{"formula": "Mn4PdS8", "sg": "#12", "xc": "time-dependent r2SCAN", "TDDFT principal electron energy-loss peak position [eV]": 22.2}
{"formula": "Ti2AlN", "sg": "P63/mmc", "xc": "r²SCAN", "room-temperature resistivity [micro-ohm cm]": 18, "measured": "resistivity = 35.002 μΩ cm (MAX phase, polycrystal, conductivity of a pellet)"}
{"formula": "ullmannite-type BiIrTe(100)", "xc": "r²SCAN", "specific surface energy [J/m^2]": 0.9}
{"formula": "CoSn-type NiIn", "xc": "r2SCAN, from the Fermi surface", "average plasma frequency ω_p [eV]": 5.15}
{"formula": "RbGeB3O7", "sg": "#33", "xc": "r²SCAN", "shear modulus [GPa]": 23, "elastic modulus [GPa]": 56}
{"formula": "Zr3Ti3N", "sg": "#227", "xc": "r2SCAN, from the Fermi surface", "average plasma frequency ω_p [eV]": 1.52}
{"formula": "Ce2Co15Al2", "sg": "#166", "xc": "r²SCAN", "mass per unit volume [g/cm^3]": 8.19, "decomposition energy ΔE_d (compound minus competing phases) [meV atom⁻¹]": 44, "atomization energy per atom [eV/atom]": 4.64, "electronic DOS g(E_F) [per eV per atom]": 0.74}
{"formula": "Sc3Pd4", "sg": "#148", "case": "gap: HSE06, wavelength: 275, period: 100, width: 30, height: 150", "xc": "Meep, on r2SCAN", "wire-grid extinction ratio (ER) at λ = 275 nm [dB]": 35.0, "transmittance of the wire-grid polariser at a wavelength of 275 nm [%]": 51}
{"formula": "monoclinic GaAlO3", "xc": "r2SCANh", "calculated energy band gap [eV]": 5.0, "measured": "GaAlO3 (alloy, R-3c): band gap = 6.45 eV (film, XPS energy-loss onset)"}
{"formula": "Ba2Co(SO3)3", "sg": "P-1", "xc": "Boltzmann equation in r2SCAN+U", "remark": "without scattering by spins", "r2SCAN+U anisotropy ratio (max/min) of the lattice thermal conductivity at 300 K": 1.51, "lowest directional κ_L at 300 K (r²SCAN+U) [W m-1 K-1]": 0.85, "directionally averaged κ_L at 300 K (BTE, r2SCAN+U) [W m-1 K-1]": 1.07}
{"formula": "ZrRhCu", "sg": "#63", "xc": "r²SCAN", "second-largest principal plasma energy ħω_p as a fraction of the largest": 0.98, "solar absorptance of a flat surface [%]": 41, "light transmittance τ_v of a layer of thickness 10 nm under daylight illumination [%]": 23, "−ε′/ε″ (633 nm)": 0.05, "reflectivity at 633 nm [%]": 55, "reflectance difference between polarizations at 633 nm [points]": 10}
{"formula": "double perovskite Sr2CdWO6(011)", "sg": "#14", "xc": "r²SCAN", "specific surface energy [J/m^2]": 1.1}
{"formula": "Sr3InIrO6(11-20)", "sg": "#167", "xc": "r²SCAN", "E_vac − E_VBM [eV]": 2.2}
{"formula": "strontium azide", "sg": "#70", "xc": "HSE06", "calculated lowest direct bandgap [eV]": 5.00, "mass per unit volume [g/cm^3]": 2.67, "decomposition energy ΔE_d (compound minus competing phases) [meV atom⁻¹]": 103, "measured": "density = 2.73 g/cm³"}
{"formula": "PrZnSbO", "sg": "#129", "xc": "r²SCAN", "mass per unit volume [g/cm^3]": 6.75, "decomposition energy ΔE_d (compound minus competing phases) [meV atom⁻¹]": -56}
{"formula": "ZnNi9O10", "sg": "#2", "xc": "Boltzmann equation in the hybrid HSE06", "remark": "without scattering by spins", "anisotropy factor κ_lat(max)/κ_lat(min) at T = 300 K from the BTE with the HSE06 hybrid functional": 1.14, "lowest directional lattice thermal conductivity at 300 K from the Boltzmann transport equation with HSE06 [W m-1 K-1]": 18.70, "orientation-averaged phonon thermal conductivity at 300 K calculated with the HSE06 hybrid functional [W m-1 K-1]": 20.1}